| formula | space group | system | measured | method | remark | result |
|---|---|---|---|---|---|---|
| W2S3Te | P3m1 | -1% uniaxial deformation along [11-20] | - | r²SCAN+rVV10 | - | calculated smallest direct gap 1.107 eV |
| MgB2O4 | C2/c | - | - | hybrid DFT (HSE06) | - | calculated smallest direct gap 8.994 eV |
| CsBrF2 | Pnnm | +0.5% biaxial strain parallel to (010) | - | evGW0@r²SCAN | - | calculated smallest direct gap 8.264 eV |
| Pb3Cd2SeTe4 | R-3m | - | - | PBEsol0 | - | calculated smallest direct gap 1.604 eV |
| BiTlF6 | R-3 | -1.2% biaxial strain parallel to (10-10) | - | TASK | - | calculated smallest direct gap 4.033 eV |
| α-V2O5 | Pmmn | [010]–[100] shear strain: +1.5% | unstrained V2O5 (Pmmn): smallest direct gap = 2.3 eV (powder, diffuse reflectance) | revM11 | - | calculated smallest direct gap 9.565 eV |
| Cd2OTe | I-42d | - | - | r²SCAN+rVV10 | doubtful: the gap is so narrow that the bands may be crossed or inverted | calculated smallest direct gap 0.147 eV |
| BaMg5P4 | P-3m1 | - | - | vdW-DF2 | - | calculated smallest direct gap 1.512 eV |
| FrK4Br5 | Immm | +3.6% axial strain along [010] at fixed cross-section | - | hybrid DFT (HSE06) | - | calculated smallest direct gap 5.227 eV |
| wurtzite InP | P63mc | -0.8% uniaxial strain along [11-20] | InP (P63mc): band gap = 1.42 eV (nanostructure, 300 K, photoluminescence) | TASK | - | calculated smallest direct gap 1.836 eV |
| K2HgSiSe4 | I-42m | -1.2% uniaxial deformation along [001] | - | hybrid DFT (HSE06) | - | calculated smallest direct gap 2.927 eV |
| K4ZnSb2 | R-3m | - | - | DD-RSH-CAM | - | calculated smallest direct gap 2.011 eV |
| CdGeP2 chalcopyrite | - | - | band gap = 1.8 eV | HISS | - | calculated smallest direct gap 2.254 eV |
| Ag2GaBO4 | I-4 | +1.5% biaxial strain parallel to (001) | - | N12-SX | - | calculated smallest direct gap 2.307 eV; energy relative to the unstrained structure 1.666 meV atom⁻¹; avg. in-plane stress (+ = tension) 1.766 GPa |
| La2CF2 | P-3m1 | - | - | r²SCAN+SOC | - | calculated smallest direct gap 0.995 eV |
| NaGaO2 | I-42d | - | - | OFR2 | - | calculated smallest direct gap 2.814 eV |
| SrCaI4 | P2/m | (100)-plane biaxial strain: +2%, cell clamped out of plane | - | HSE06+D3 | - | calculated smallest direct gap 4.746 eV; energy relative to the unstrained structure 3.319 meV atom⁻¹; avg. in-plane stress (+ = tension) 0.596 GPa |
| As4S3O | P1 | -3% biaxial strain parallel to (001) | - | HSE06+D3(BJ) | - | calculated smallest direct gap 1.580 eV; energy relative to the unstrained structure 11.78 meV atom⁻¹; avg. in-plane stress (+ = tension) -3.173 GPa |
| Na2MgSiSe4 | I-42m | lattice fixed to that of Na2CdSiSe4 | - | hybrid DFT (HSE06) | - | calculated smallest direct gap 3.268 eV |
| Ag2InAlTe2Se2 | P1 | - | - | GW (G0W0 from PBEsol) | - | calculated smallest direct gap 1.244 eV |
| Ba2Sc2O5 | C2/m | - | - | DD-RSH-CAM | - | calculated smallest direct gap 6.824 eV |
| CaAl2O4 | P21/m | - | - | AM05 | - | calculated smallest direct gap 5.253 eV |
| NaBa2AgBr6 | R3 | under an applied pressure of 1 GPa | - | hybrid DFT (HSE06) | - | calculated smallest direct gap 4.340 eV |
| rocksalt AlN | - | under an applied pressure of 5 GPa | AlN (F-43m): smallest direct gap = 5.93 eV (film, spectroscopic ellipsometry) | r²SCANh | - | calculated smallest direct gap 7.655 eV |